First-principles data

BiRbCsSb (P2$_{1}$2$_{1}$2$_{1}$) was studied in r2SCAN+rVV10, where its atomic volume equals 45.4 Å³ per atom.
ordered Hg$_{0.8}$Zn$_{0.2}$ (I4/mmm) was studied in vdW-DF-cx, where its atomic volume equals 22.0 Å³ per atom.
Within r²SCAN, ScLaO$_{3}$ (Imma) is found to have an atomic volume of 13.3 Å³ per atom. Measurements on ScLaO3 (Pnma) find a volume of 13.31 Å³/atom (diffraction).
Pd$_{4}$Ni$_{3}$ (C2/m) was studied in r²SCAN, where its atomic volume equals 13.3 Å³ per atom.
Rh$_{5}$Ge$_{3}$ (Pbam) was studied in r²SCAN, where its atomic volume equals 14.2 Å³ per atom.
Within r2SCAN+rVV10, LaSr$_{2}$Ge$_{3}$O$_{9}$ (P-3m1) is found to have an atomic volume of 11.5 Å³ per atom.
Within r2SCAN+rVV10, BiCdNaCs$_{2}$Te (Pmc2$_{1}$) is found to have an atomic volume of 37.5 Å³ per atom.
Within r²SCAN, Sc$_{3}$LiO$_{3}$ (Pm-3m) is found to have an atomic volume of 12.0 Å³ per atom.
Within r²SCAN, La6YCd (I-42m) is found to have an atomic volume of 34.4 Å³ per atom.
Cs3Mg3VW3O16 (R3c) was studied in r2SCAN+U, where its atomic volume equals 17.9 Å³ per atom.
Within GGA-PBEsol, TaTiBa$_{2}$O$_{6}$ (Fm-3m) is found to have an atomic volume of 13.0 Å³ per atom.
Within r²SCAN, Sc$_{4}$O$_{3}$ (I4/mmm) (ISPIN = 1) is found to have an atomic volume of 12.8 Å³ per atom.
rhombohedral SrHfB₂O₆ (R-3, No. 148) was studied in r²SCAN, where its atomic volume equals 12.1 Å³ per atom.
InCu$_{2}$LuTe$_{4}$ (I-4) was studied in r²SCAN, where its atomic volume equals 31.2 Å³ per atom.
Within r2SCAN+U, Hf4V2O13 (Ima2) is found to have an atomic volume of 11.8 Å³ per atom.
Within r2SCAN+rVV10, Ga$_{2}$Er$_{11}$Si$_{10}$ (Immm) is found to have an atomic volume of 20.6 Å³ per atom.
K2MgSb (P4/nmm) was studied in r²SCAN, where its atomic volume equals 41.9 Å³ per atom.
PtHg4 (Im-3m) was studied in r²SCAN, where its atomic volume equals 24.8 Å³ per atom. Experiment gives it a volume of 23.83 Å³/atom (diffraction).
TaBaO$_{3}$ (Pm-3m) was studied in r2SCAN+rVV10, where its atomic volume equals 13.6 Å³ per atom.
Within r2SCAN+U, AlCuO$_{2}$ (I-4m2) is found to have an atomic volume of 12.5 Å³ per atom. As measured, AlCuO2 (R-3m) has a volume of 10.04 Å³/atom (diffraction).
Ga$_{2}$MgSiN$_{4}$ (I-42m) was studied in HSE, where its atomic volume equals 10.9 Å³ per atom.
Li2YAlS4 (I-42m) was studied in r²SCAN, where its atomic volume equals 18.7 Å³ per atom.
Within r²SCAN, VTiZnLiN$_{4}$ (I-4) is found to have an atomic volume of 11.5 Å³ per atom.
Within r2SCAN+rVV10, Al$_{2}$NiLi (Fm-3m) is found to have an atomic volume of 12.4 Å³ per atom.